First-principles data

Q: What does GGA-PBE give for CsLaBi2O7 in P4/mmm?
A: The volume is 18.3 Å³/atom.

Task: estimate the LDA result for ThOs2Si2 in No. 139.
Answer: density of states within about 0.2 eV of the Fermi level 0.525 states/eV per atom

Task: estimate the GGA-PBE result for ZrO2 (zirconium oxide) in No. 137 (+1% uniaxial strain along [001]).
Answer: computed band gap 4.11 eV
Measurements on unstrained ZrO2 (tetragonal, P42/nmc) find a band gap of 5.8 eV.

Task: estimate the AM05 result for Sn2Ge3C7 in No. 156.
Answer: density of states within about 0.4 eV of the Fermi level 0.123 states/eV per atom

Task: estimate the GGA-PBE result for Hf3Zr2N5 in No. 166 (-1% biaxial strain in the (0001) plane).
Answer: lattice constant a 3.198 Å, lattice constant c 39.89 Å, density 11.11 g/cm³, mean distance to the nearest neighbour 2.262 Å, shortest distance from N to its first shell of neighbours 2.246 Å and longest distance from N to its first shell of neighbours 2.312 Å

Task: estimate the PET-OMAD-S+D3(BJ) (machine-learned potential) result for SiO2 in Fd-3m (+1% biaxial strain in the (110) plane).
Answer: energy relative to the unstrained cell 2.616 meV/atom and mean in-plane stress, positive in tension 2.449 GPa

Task: estimate the LDA (VWN) result for WTi3O8 in No. 10 (at 2.5 GPa).
Answer: computed band gap 0.00 eV

Q: What does GGA-PBEsol give for Cd4S2SeTe in No. 156 (P3m1 order with 20% unlike pairs)?
A: The computed band gap is 0.00 eV.

Task: estimate the GGA-PBEsol result for rock salt indium monoantimonide in No. 225 (-0.5% uniaxial strain along [111]).
Answer: lowest optical phonon at the zone centre (negative if imaginary) 108.9 cm⁻¹

Q: What does PET-OMAD-S (machine-learned potential) give for rock salt scandium monosulphide (-1.5% biaxial strain in the (110) plane)?
A: The lowest optical phonon at the zone centre (negative if imaginary) is 333.2 cm⁻¹.

Task: estimate the GFN1-xTB (tight binding) result for WC-type vanadium(III) nitride (+3% uniaxial strain along [1-100]).
Answer: volume 8.0 Å³/atom
Measurements on unstrained VN (Fm-3m) find a volume of 8.79 Å³/atom (diffraction).

Task: estimate the r²SCAN result for Cr2SeO4F2 in C2/c.
Answer: largest spin moment on one atom 3.700 μB